Calculated properties

According to GGA-PBEsol, a 5-atom Ir cluster on bare IrO2(110) (lowest form found, unreacted with the surface) (remark: the same calculation in r2SCAN+rVV10 missed its lab check; may include a change of the surface itself; the thin slab distorts) has an energy released per atom when isolated adatoms aggregate into the cluster (positive if exothermic) of 2.03 eV and a detachment energy of one atom to an isolated adatom of 2.77 eV.
According to RPBE on rescaled r2SCAN geometries, an unsupported (111) film with a thickness of 0.71 nm, made of Al$_{3}$Sc in Pm$\bar{3}$m, #221 (3 atomic layers, with 3.5 N atoms/nm² adsorbed in an ordered layer on the top face) (remark: this method missed its lab check on elements' work functions) has a mean work function φ (upper and lower surfaces) of 4.33 eV.
According to GGA-PBEsol, the nonpolar orthorhombic Pbcn polymorph of HfO$_{2}$ at an Te cation fraction of 12.5% (stress-free, one quasi-random Hf28Te4O64 cell) (remark: not checked against measurements) has an energy relative to the polar orthorhombic Pca2_1 phase of 68.3 meV per formula unit.
At the r2SCAN+rVV10 level, monolayer NbOBr$_{2}$ in the NbOI$_{2}$ structure (at +4% strain along the halogen-bridged axis with the other axis held, relaxed from a polar start) (remark: not checked against measurements) shows a lattice constant along the metal-oxygen chain axis of 3.869 Å, a lattice constant along the halogen-bridged axis of 7.279 Å, a thickness measured from the bottom atomic plane to the top atomic plane of 4.15 Å, a metal dimerization (long minus short metal-metal distance across the halogen bridges) of 1.088 Å, an in-plane dipole moment per unit area (2D polarization) of 121 pC/m and a metal-ion effective charge averaged over its polar off-centering of 9.8 e.
According to RPBE, β-SiZr in Cmcm, #63 (axes c < a < b) has a unit cell dimension a of 3.797 Å, a cell length b of 10.012 Å and a cell length c of 3.790 Å. When it is measured, a = 3.752, b = 9.9, c = 3.749 Å (powder, Debye-Scherrer X-ray diffraction, on the paper's own axes).
According to optB88-vdW on rev-vdW-DF2 geometries, an ordered monolayer of the amine C18H39N (R-NH2 → RNH2*, R = octadecyl) on clean Mo(110) single-crystal surface (3.58 molecules per nm², 1 per cell) (remark: not checked against measurements; noisy by about 0.05 eV) has a work function of the unfunctionalized surface of 4.84 eV.
At the r2SCAN on HSE06 geometries level, a substitutional oxygen impurity at the nitrogen site paired with a missing nitrogen atom (ON–VN) in beta-N$_{4}$Si$_{3}$ in P6$_{3}$/m, #176 (charge -1, spin 1/2, on the N site with 3 Si at a mean 1.73 Å and the N site with 3 Si at a mean 1.74 Å, about Cs symmetry, nucleus: N with 3 Si at 1.72 to 1.74 Å, 3.77 Å from the atom with the most spin, mean of 2 alike) shows a ¹⁴N quadrupole coupling constant e²qQ/h of -2.26 MHz and a spin density integrated over the atom's Voronoi cell of 0.016 electrons.
At the transition-state theory with Eckart tunneling on PBE0-D3(BJ)//ωB97X-D3(BJ) level, the gas-phase ligand exchange Ru(Me-amd)2(CO)2 + AlH3 → RuH(Me-amd)(CO)2 + AlH2(Me-amd) (Me-amd: N,N'-dimethylacetamidinate) (remark: not checked against measurements; in ωB97M-V at 300 °C it's limited by collisions, so only an upper bound; one step's saddle wasn't found in DFT; overstated, as the saddle lies below the reactants) shows a log10(k$_{∞}$/cm³ molecule⁻¹ s⁻¹) at 100 °C of -9.4, a log10(k$_{∞}$/cm³ molecule⁻¹ s⁻¹) at 200 °C of -9.3, a log10(k$_{∞}$/cm³ molecule⁻¹ s⁻¹) at 300 °C of -9.3 and a log10(k$_{∞}$/cm³ molecule⁻¹ s⁻¹) at 400 °C of -9.3.
At the RPBE//rev-vdW-DF2 level, the reaction Mo((CH3)3CN)(N(CH3)2)* → Mo(N(CH3)2)* + (CH3)3CN* on Si-terminated Mo3Si(110) (remark: the barrier may be too low, as DFT didn't follow the whole path) shows a barrier height from the adsorbed reactant to the transition state of 1.13 eV.
According to transition-state theory on PBEsol with r2SCAN+rVV10's prefactor, one adsorbed Si atom on the bare (10$\bar{1}$0) surface of AlN (remark: the same calculation in r2SCAN+rVV10 missed its lab check on barriers) has a site-to-site jump frequency per path along the second-easiest direction at 25 °C of 1.5e-21 s⁻¹, a site-to-site jump frequency per path along the second-easiest direction at 100 °C of 9.8e-15 s⁻¹, a site-to-site jump frequency per path along the second-easiest direction at 250 °C of 5.9e-07 s⁻¹ and a site-to-site jump frequency per path along the second-easiest direction at 400 °C of 0.012 s⁻¹.
At the r2SCAN+rVV10 level, halite-type Al$_{0.83}$Sc$_{0.17}$N with lanthanum replacing 2.08% of the host cations (stress-free, one quasi-random Al39Sc8LaN48 cell) shows an effective coordination number of Al of 5.8, a d$_{mean}$(Al), bond length of 2.049 Å, an effective coordination number of Sc of 5.8, a d$_{mean}$(Sc), bond length of 2.148 Å, an effective coordination number of La of 5.9 and a d$_{mean}$(La), bond length of 2.290 Å.
At the r2SCAN+rVV10 level, Hf$_{0.75}$Zr$_{0.25}$O$_{2}$ in the polar orthorhombic phase (space group Pca2_1, No. 29) with uncompensated V_O on 6.25% of O sites (stress-free, one quasi-random Hf24Zr8O60 cell, single domain, axis 1 the long one and 3 along the polarization as counted from fluorite) (remark: not checked against measurements) shows an elastic constant C$_{44}$ of 91 GPa, an elastic constant C$_{55}$ of 93 GPa and an elastic constant C$_{66}$ of 132 GPa.
At the r2SCAN+rVV10 level, the I/Rh(111) adsorption system (θ_I = 1/4 ML) (remark: the slab's magnetism may be an artefact; the added element's arrangement is assumed) shows a work function of 4.40 eV.
According to rev-vdW-DF2, Ir(PF3)2 adsorbed on Ir(111) has a minimum Ir-Ir bond length between adsorbate and surface of 2.61 Å, an Ir–P bond length in the adsorbate of 2.18 Å and a longest fluorine-phosphorus bond length in the adsorbate of 1.58 Å.
At the GGA-PBEsol level, the band of the symmetric C-H stretch of CH3 bonded to Si (2 modes per cell) at the reacting site after the step O-H* + SiMe3Cl → O-SiMe2Cl* + CH4 on a-SiO$_{2}$ with 4.1 surface OH sites per nm² (1.5 nm² cell) (remark: not checked against measurements; one small patch, and a learned potential made the glass; the product may have lower forms; rough, from few k-points) shows an IR intensity per cell summed over both in-plane directions of 3.3 km/mol.
At the scalar-relativistic r2SCAN level, an isolated pair of neutral Sn and Te atoms (lowest electronic state found, spin-unrestricted) shows a ⟨S²⟩ at 0.8 Å of 2.12, a ⟨S²⟩ at 0.9 Å of 0.00, a ⟨S²⟩ at 1 Å of 0.00, a ⟨S²⟩ at 1.1 Å of 0.00, a ⟨S²⟩ at 1.2 Å of 0.00 and a ⟨S²⟩ at 1.3 Å of 0.00.